Calculated properties

AlInP2 (P3m1, no. 156) / PBE+rVV10L / calculated largest eigenvalue gap in the neighborhood of the Fermi level 1.062 eV / calculated E_gap (HOMO-LUMO) 1.062 eV [lab value: In0.5Al0.5P (zincblende random alloy, F-43m): smallest direct gap 2.6 eV (film, low-temperature optical absorption)]
Al2PAs (Cm, no. 8) / r2SCAN / calculated largest eigenvalue gap in the neighborhood of the Fermi level 1.776 eV / calculated E_gap (HOMO-LUMO) 1.776 eV
BiIn2GaO6 (R3), neutral Bi-on-In antisite (site 1 of 2), 30-atom cell / HSE06@PBE / calculated largest eigenvalue gap in the neighborhood of the Fermi level 2.841 eV / calculated E_gap (HOMO-LUMO) 2.841 eV
SnSi2 (Cm, no. 8), neutral silicon-site vacancy (VSi) (next to 2 Si and 2 Sn), supercell of 30 atoms / r2SCAN / calculated largest eigenvalue gap in the neighborhood of the Fermi level 0.314 eV / calculated E_gap (HOMO-LUMO) 0.000 eV
NbPO5 (P4/nmm), neutral Nb vacancy, 28-atom cell / HSEsol / calculated largest eigenvalue gap in the neighborhood of the Fermi level 1.998 eV / calculated E_gap (HOMO-LUMO) 0.359 eV / total spin moment per cell 5 Bohr magnetons / max. atomic spin moment ms 1.495 Bohr magnetons
K3P (P63/mmc), neutral P vacancy, 24-atom cell / HSEsol / calculated largest eigenvalue gap in the neighborhood of the Fermi level 0.601 eV / calculated E_gap (HOMO-LUMO) 0.000 eV
W4S7Te (P3m1), P substituting for S (site 2 of 7), 1 in 21 / PBE+D3(BJ) / calculated largest eigenvalue gap in the neighborhood of the Fermi level 0.563 eV / calculated E_gap (HOMO-LUMO) 0.000 eV
Pb2SeTe (R-3m) / LDA / calculated largest eigenvalue gap in the neighborhood of the Fermi level 0.285 eV / calculated E_gap (HOMO-LUMO) 0.285 eV [lab value: PbSe0.5Te0.5 (alloy, Fm-3m): band gap 0.3 eV (300 K, optical gap)]
GaAl5N6 (P3m1), neutral O interstitial, 48-atom cell / HSE06@PBE / calculated largest eigenvalue gap in the neighborhood of the Fermi level 4.894 eV / calculated E_gap (HOMO-LUMO) 4.894 eV
stishovite (SiO2) (P42/mnm), N substituting for O, 12.5% N / LDA (remark: doubtful: the moment doesn't fit the electron count, so bands are partly filled on this k-mesh) / calculated largest eigenvalue gap in the neighborhood of the Fermi level 4.414 eV / calculated E_gap (HOMO-LUMO) 0.000 eV [lab value: undoped SiO2 (P42/mnm): optical gap 8.75 eV (single crystal, 290 K, optical absorption threshold)]
Mo3WS3Se5 (P3m1, no. 156), neutral sulfur antisite on the selenium site (SSe) (site 5 of 5), supercell of 36 atoms / GFN1-xTB (tight binding) / calculated largest eigenvalue gap in the neighborhood of the Fermi level 0.801 eV / calculated E_gap (HOMO-LUMO) 0.801 eV
perovskite potassium tantalate, substitutional fluorine impurity at the oxygen site (FO), 1 in every 21 substituted / PBEsol / calculated largest eigenvalue gap in the neighborhood of the Fermi level 2.227 eV / calculated E_gap (HOMO-LUMO) 0.000 eV [lab value: KTaO3 (Pm-3m): band gap 3.5 eV (n-type)]
Ga4In3P7 (P1, no. 1) / HSE06@PBE / calculated largest eigenvalue gap in the neighborhood of the Fermi level 1.945 eV / calculated E_gap (HOMO-LUMO) 1.945 eV
tetragonal yttrium oxychloride, substitutional strontium impurity at the yttrium site (SrY), 1 in every 8 substituted / r2SCAN / calculated largest eigenvalue gap in the neighborhood of the Fermi level 5.490 eV / calculated E_gap (HOMO-LUMO) 0.000 eV
ZnHg2Te3 (P1, no. 1), neutral tellurium-site vacancy (VTe) (site 3 of 6), supercell of 24 atoms / HSEsol / calculated largest eigenvalue gap in the neighborhood of the Fermi level 1.111 eV / calculated E_gap (HOMO-LUMO) 1.111 eV
Zr3HfO8 (Pmm2, no. 25), substitutional niobium impurity at the zirconium site (NbZr) (site 1 of 2), 1 in every 6 substituted / PBEsol / calculated largest eigenvalue gap in the neighborhood of the Fermi level 3.387 eV / calculated E_gap (HOMO-LUMO) 0.000 eV
Li2Rb2SeS (P2_1/m, no. 11), neutral selenium-site vacancy (VSe), supercell of 24 atoms / HSE06@PBE / calculated largest eigenvalue gap in the neighborhood of the Fermi level 2.363 eV / calculated E_gap (HOMO-LUMO) 1.264 eV
α-sodium aluminate, ε_biaxial = +1.2%, strain plane (0001) in the ordered-cell basis / PBE+rVV10L / calculated largest eigenvalue gap in the neighborhood of the Fermi level 4.431 eV / calculated E_gap (HOMO-LUMO) 4.431 eV
hexagonal tungsten trioxide (P6/mmm, no. 191), substitutional tantalum impurity at the tungsten site (TaW), 11.1% Ta-doped / TPSS / calculated largest eigenvalue gap in the neighborhood of the Fermi level 0.601 eV / calculated E_gap (HOMO-LUMO) 0.000 eV [lab value: WO3 (hexagonal, P6/mmm): optical gap 3.17 eV (nanostructure, hydrothermal nanosheet film grown with 20% ethanol, UV-Vis Tauc plot)]
ZrTiO4 (I-4m2) / revPBE / calculated largest eigenvalue gap in the neighborhood of the Fermi level 2.250 eV / calculated E_gap (HOMO-LUMO) 2.250 eV [lab value: ZrTiO4 (alloy, Pbcn): band gap 3.65 eV (diffuse reflectance at room temperature)]
Ga2CdGeN4 (I-4, no. 82), substitutional mercury impurity at the cadmium site (HgCd), +1.5% (001) epitaxial strain, dopant fraction 1/4 / PBE0@PBE / calculated largest eigenvalue gap in the neighborhood of the Fermi level 2.514 eV / calculated E_gap (HOMO-LUMO) 2.514 eV
Zn2GeSiN4 (Pc, no. 7), neutral silicon antisite on the germanium site (SiGe), supercell of 32 atoms / HSE06@PBE / calculated largest eigenvalue gap in the neighborhood of the Fermi level 4.019 eV / calculated E_gap (HOMO-LUMO) 4.019 eV
AlN (Fm-3m), C substituting for N, 1 in 16 / r2SCAN / calculated largest eigenvalue gap in the neighborhood of the Fermi level 4.929 eV / calculated E_gap (HOMO-LUMO) 0.000 eV [lab value: undoped AlN (phase not stated): band gap 6.28 eV (5 K, direct, optical absorption)]
MgZnAl4S8 (I-4m2), Ge substituting for Al, 1 in 8 / PBEsol / calculated largest eigenvalue gap in the neighborhood of the Fermi level 0.737 eV / calculated E_gap (HOMO-LUMO) 0.000 eV
rutile HfO2 (P42/mnm), F substituting for O, 12.5% F / HSEsol / calculated largest eigenvalue gap in the neighborhood of the Fermi level 4.396 eV / calculated E_gap (HOMO-LUMO) 0.377 eV / total spin moment per cell 0.997 Bohr magnetons / max. atomic spin moment ms 0.364 Bohr magnetons [lab value: undoped HfO2 (phase not stated): band gap 5.8 eV (approximate)]
BiSbTe3 (P1, no. 1), neutral bismuth antisite on the antimony site (BiSb) (site 3 of 3), supercell of 30 atoms / r2SCANh / calculated largest eigenvalue gap in the neighborhood of the Fermi level 0.652 eV / calculated E_gap (HOMO-LUMO) 0.652 eV
tetragonal strontium titanate / B3LYP / calculated largest eigenvalue gap in the neighborhood of the Fermi level 3.684 eV / calculated E_gap (HOMO-LUMO) 3.684 eV [lab value: band gap 3.26 eV (perovskite, single crystal, 3 K, optical absorption)]
InGaAl2N4 (P-42m), neutral In vacancy, 32-atom cell / PBE0@PBE (remark: doubtful) / calculated largest eigenvalue gap in the neighborhood of the Fermi level 1.621 eV
ottemannite Sn2S3 (Pnma), Bi substituting for Sn (site 1 of 2), 12.5% Bi / PW91 / calculated largest eigenvalue gap in the neighborhood of the Fermi level 0.346 eV / calculated E_gap (HOMO-LUMO) 0.000 eV [lab value: undoped Sn2S3 (Pnma): band gap 1.09 eV]
silver oxide (Ag2O) (P4_2/nnm, no. 134), neutral oxygen-site vacancy (VO), +1.5% biaxial strain in the (001) plane, 24-atom supercell / PBE0 / calculated largest eigenvalue gap in the neighborhood of the Fermi level 2.677 eV / calculated E_gap (HOMO-LUMO) 2.677 eV [lab value: Ag2O (Pn-3m): band gap 1.46 eV (p-type)]
MoW3S7Se (P3m1, no. 156), neutral interstitial selenium (Se_i), supercell of 48 atoms / GFN1-xTB (tight binding) / calculated largest eigenvalue gap in the neighborhood of the Fermi level 0.370 eV / calculated E_gap (HOMO-LUMO) 0.370 eV
CsNbWO6 (Imma) / PBE0 / calculated largest eigenvalue gap in the neighborhood of the Fermi level 4.824 eV / calculated E_gap (HOMO-LUMO) 4.824 eV [lab value: CsNbWO6 (alloy, Fd-3m): band gap 3.5 eV (diffuse reflectance)]